GGA-PBEsol predicts that Sc3Hf2Ti3N8 in C2/m has a cell volume per atom of 10.5 Å³/atom.
r²SCAN predicts that a neutral Ni vacancy in RbNiBr3 (rubidium nickel tribromide) in #194 (30-atom supercell) (remark: not the ground state) has a calculated widest DOS gap near the Fermi level EF of 1.345 eV and a calculated HOMO-LUMO energy gap ΔEHL of 0.019 eV.
HSE03 predicts that Co3Al4 in R-3m has a calculated band gap of 0.00 eV.
WC predicts that a BaGaSnH(11-20) slab in #156 (11.3 Å slab) (remark: doubtful: it includes the strain energy of another functional's geometry) has a surface energy of 0.76 J/m².
In the lab, BP (F-43m) shows a shear modulus of 157 GPa (polycrystal, derived from nanoindentation modulus and X-ray bulk modulus) and a Young's modulus of 324 GPa. PET-MAD-S 1.6 (machine-learned potential) predicts that BP in P42/mnm has a GH of 128.5 GPa, a Hill-averaged Young's modulus of 302.7 GPa, a stiffness matrix element C11 of 318.5 GPa, a stiffness matrix element C12 of 83.11 GPa, a stiffness matrix element C13 of 48.70 GPa and a stiffness matrix element C33 of 417.0 GPa.
SevenNet-0 (machine-learned potential) gives Sc4RuPd3 in #123 a lowest Γ-point phonon frequency excluding acoustic modes (imaginary reported as negative) of 33.57 1/cm.
r²SCAN gives YRhPtSi2 in #129 a D(E) averaged from about 0.4 eV below to about 0.4 eV above EF of 0.328 states/eV per atom.
r²SCAN predicts that Se substituting for P (site 5 of 5) in InGa5P5As in #8 (on 1 of 15 sublattice sites) has a cell length a of 13.33 angstrom, a b of 3.910 angstrom, a unit-cell edge length c of 11.21 angstrom, an average of the 4 shortest interatomic distances from the doping site of 2.589 angstrom and a relative change in mean atomic volume of 0.873 %.
r²SCAN gives the (10-11) surface of Pt2Cu in R-3m (11.6 Å film) an E_vac − EF of 5.54 eV.
r²SCAN predicts that NdH2O2Cl in P21/m has a maximum local spin moment of 2.672 μB.
r²SCAN predicts that WSSe in Pmma has a hole effective mass mh* harmonically averaged over directions of 0.755 m_0.
r²SCAN gives an orthorhombic gadolinium(III) fluoride(010) slab (3.5 Å slab) an electron affinity of 3.33 eV.
r²SCAN gives an Ag5Cu3(11-20) slab in #160 (7.0 Å slab) a surface energy of 1.11 J/m².
optB88-vdW gives As substituting for S (next to 2 Au) in LaAuS2 in Pc (1 in 16) (remark: doubtful: the result may have an error that comes from the set-up or the analysis) a maximum local spin moment of 0.272 μB.
r2SCAN-L gives a ScTa2Ga4(101) slab in #139 (8.4 Å slab) a calculated band gap of 0.00 eV.
HSE predicts that Ag substituting for Mg in MgZnSiO4 in #26 (on 1 of 4 sublattice sites) (remark: doubtful: it includes the strain energy of another functional's geometry) has a substitution energy of 7.12 eV.
Experimentally, CuFeSb (P4/nmm) has an ordered moment of 1.5 μB (for Fe, neutron powder diffraction). r²SCAN predicts that CuFeSb in #166 has a D(E) averaged from about 0.4 eV below to about 0.4 eV above EF of 0.597 states/eV per atom, a spin polarization ratio near the Fermi energy of -35.98 % and a maximum local spin moment of 2.424 μB.
GGA-PBEsol gives an ordered In0.8Ga0.2Te(010) slab in #71 (6.1 Å slab) a surface energy of 0.17 J/m².
LDA gives an Al3PAs2(100) slab in #5 (17.8 Å slab) (remark: doubtful: it includes the strain energy of another functional's geometry) a surface energy of 0.97 J/m².
r2SCAN+D3(BJ) gives GeHfO3 in #160 an electron effective mass of 0.64 m_0.
OFR2 predicts that the neutral F interstitial in AsS (arsenic(II) sulfide) in #12 (36-atom supercell) has a D(E) averaged from about 0.4 eV below to about 0.4 eV above EF of 0.106 states/eV per atom.
AM05 predicts that Pb substituting for Bi in BaSrBiSbO6 in #146 (on 1 of 4 sublattice sites) (remark: doubtful) has a total spin moment ms of the cell of 0.406 μB and a maximum local spin moment of 0.083 μB.
r2SCAN+SOC gives Ca2LaIr in #62 an E_f of -0.40 eV atom⁻¹.
PET-MAD-S 1.6 (machine-learned potential) gives Ge substituting for As (site 4 of 4) in Al7P3As4 in #1 (on 1 of 8 sublattice sites) a substitution energy of 2.15 eV.
r2SCAN+rVV10 gives Ti substituting for Hf in Hf2Ta3Nb3C8 in C2/m (1 in 4) a D(E) averaged from about 0.4 eV below to about 0.4 eV above EF of 0.305 states/eV per atom.
HSE gives Br substituting for S (next to 1 Cd and 3 Hg) in ordered Mg0.2Cd0.2Hg0.6S in #160 (on 1 of 20 sublattice sites) a calculated HOMO-LUMO energy gap ΔEHL of 0.000 eV.
r2SCAN+D3(BJ)-ATM predicts that an ordered Sr2.5Ca0.5Zn2(101) slab in #123 (11.3 Å slab) has an E_vac − EF of 3.02 eV.
GGA-PBEsol gives a Hf3NbC2Si2(11-20) slab in #156 (4.8 Å slab) a surface energy of 2.51 J/m².
r²SCAN predicts that an ordered CdS0.5Te0.5(010) slab in #26 (15.0 Å slab) has an electron affinity of 4.33 eV.
HSE gives a neutral Pb vacancy (site 3 of 4) in Pb7SnSe8 in #2 (32-atom supercell, referenced to the pure elements) (remark: doubtful: it includes the strain energy of another functional's geometry) a formation enthalpy of 1.54 eV.
r²SCAN gives Ti4Co16Cu3Ni in #215 (remark: doubtful) an E_f of -0.09 eV atom⁻¹.
GGA-PBEsol gives a neutral Hf vacancy (site 1 of 3) in Hf2TiN2O3 in #38 (48-atom supercell, referenced to the pure elements) (remark: doubtful: two programs disagree under PBEsol) a formation enthalpy of 13.17 eV.